Lattice constant c: calculated and measured

### Nb4AlC3 (P63/mmc)
| source | value | notes |
|---|---|---|
| expt. | 24.12 Å | - |
| expt. | 24.121 Å | powder, X-ray diffraction |
| DFT (r2SCAN) | 24.26 Å | calculated |
| BEEF-vdW | 24.34 Å | calculated |
| DFT-PBE | 24.29 Å | calculated |
| PBE0 | 24.12 Å | calculated |
| DFT (LDA) | 23.96 Å | calculated |

### Pr3Co13B2 (P6/mmm)
| source | value | notes |
|---|---|---|
| expt. | 10.853 Å | 298 K |
| expt. | 10.685 Å | - |
| DFT-PBE | 10.73 Å | calculated |

### Li5Tl2 (R-3m)
| source | value | notes |
|---|---|---|
| expt. | 20.399 Å | diffraction |
| DFT (r2SCAN) | 20.28 Å | calculated |

### Dy2FeGa8 (P4/mmm)
| source | value | notes |
|---|---|---|
| expt. | 11.097 Å | Ho2CoGa8 type |
| DFT-PBE | 11.19 Å | calculated |

### SrAu2O4 (I41/a)
| source | value | notes |
|---|---|---|
| expt. | 10.17 Å | powder X-ray diffraction |
| DFT-PBE | 10.27 Å | calculated |
| DFT (LDA) | 10.1 Å | calculated |
| DFT (r2SCAN) | 10.21 Å | calculated |
| DFT-PBEsol | 10.15 Å | calculated |

### NaAsF6 (R-3)
| source | value | notes |
|---|---|---|
| expt. | 13.979 Å | powder XRD |
| DFT-PBEsol | 14.25 Å | calculated |
| DFT-PBE | 14.32 Å | calculated |
| DFT (r2SCAN) | 14.14 Å | calculated |

### CaV4O9 (P4/n)
| source | value | notes |
|---|---|---|
| expt. | 5.008 Å | diffraction |
| PBE+U | 5.191 Å | calculated |

### PdSnF6 (R-3)
| source | value | notes |
|---|---|---|
| expt. | 14.64 Å | LiSbF6 type |
| DFT (r2SCAN) | 14.57 Å | calculated |

### Rh3In2S2 shandite
| source | value | notes |
|---|---|---|
| expt. | 13.581 Å | 293 K, X-ray diffraction |
| DFT (r2SCAN) | 13.61 Å | calculated |

### Zr2Au (I4/mmm)
| source | value | notes |
|---|---|---|
| expt. | 11.6 Å | C11b |
| expt. | 11.5 Å | diffraction |
| DFT (r2SCAN) | 11.68 Å | calculated |
| DFT (LDA) | 11.43 Å | calculated |
| DFT-PBEsol | 11.53 Å | calculated |
| DFT-PBE | 11.68 Å | calculated |

### D022 TiAl3 (I4/mmm)
| source | value | notes |
|---|---|---|
| expt. | 8.596 Å | - |
| expt. | 8.594 Å | D0_22 |
| revTPSS | 8.557 Å | calculated |
| DFT-PBEsol | 8.553 Å | calculated |
| DFT (LDA) | 8.491 Å | calculated |
| hybrid DFT (HSE06) | 8.597 Å | calculated |
| PBE0 | 8.603 Å | calculated |

### tetragonal CsHF2
| source | value | notes |
|---|---|---|
| expt. | 7.84 Å | α, 313 K |
| DFT-PBEsol | 7.692 Å | calculated |
| DFT (r2SCAN) | 7.803 Å | calculated |